When chalcopyrite AgAlS2 (space group I-42d) is calculated with PET-OMAD-S (machine-learned potential) (remark: without LO-TO splitting), the top zone-centre optical mode is 433 cm⁻¹.

When ordered Ge$_{2.5}$Si$_{0.5}$N$_{4}$ (space group R$\bar{3}$m) is calculated with DFT (PBEsol) (remark: without LO-TO splitting), the top zone-centre optical mode is 849 cm⁻¹.

When Pt$_{3}$Hf$_{5}$ (space group P$\bar{4}$m2) is calculated with hybrid DFT (HSE06), the calculated band gap is 0.0 eV.

When Zn$_{2}$MgO$_{3}$ (space group I$\bar{4}$m2) (at 4 GPa) is calculated with DFT (r2SCAN), the lattice parameter along the a axis is 3.210 Å, the c-axis lattice parameter is 13.42 Å, the calculated density is 4.876 g/cm3, the average nearest-neighbor distance is 1.952 Å, the smallest first-neighbour distance of zinc is 1.962 Å and the maximum first-shell bond length around zinc is 1.964 Å.

We ran hybrid DFT (HSE06) on CuCa$_{2}$O$_{3}$ (space group Immm) (-3% uniaxial strain along [100], other dimensions held) (remark: without LO-TO splitting) and found that its top zone-centre optical mode is 649 cm⁻¹. As measured, unstrained CuCa2O3 (Immm) has a highest zone-centre phonon of 670 cm⁻¹ (powder, FTIR transmission).

When In$_{3}$CuLu (space group I4mm) is calculated with DFT (r2SCAN), the average volume per atom is 22 Å³ per atom.

When Zn$_{2}$HgBeS$_{4}$ (space group R3m) (-0.75% uniaxial strain along [1-100]) is calculated with PET-OMAD-S+D3(BJ) (machine-learned potential), the average volume per atom is 19 Å³ per atom.

We ran PBE0 on AgLaBaS$_{3}$ (space group Cmcm) and found that its calculated band gap is 3.4 eV.

We ran DFT (r2SCAN) on Au$_{3}$Nb (space group P6$_{3}$/mmc) and found that its calculated density is 16.12 g/cm3, its average nearest-neighbor distance is 2.850 Å, its lattice parameter along the a axis is 5.951 Å, its c-axis lattice parameter is 4.593 Å and its average Au-site bond length (12 nearest neighbors) is 2.925 Å.

When PdO$_{2}$ (space group P$\bar{3}$m1) is calculated with rev-vdW-DF2, the lowest optical phonon frequency at Γ (imaginary shown as negative) is 481.2 cm⁻¹, the lattice thermal conductivity at 300 K, averaged over x, y and z is 186.5 W m-1 K-1, the κ$_{L}$ (⊥ c, 300 K) is 277.5 W m-1 K-1 and the isotopically pure lattice thermal conductivity κ$_{pure}$ at 300 K, averaged over x, y and z is 226.3 W m-1 K-1.

When NiPt$_{2}$Zr (space group P4/mmm) is calculated with RPA@PBEsol (remark: doubtful: it includes the strain energy of another functional's geometry), the formation energy per atom is -0.9 eV/atom.

When YNaO2 (space group C2/m) is calculated with r2SCAN+D3(BJ)-ATM, the formation energy per atom is -3.1 eV/atom.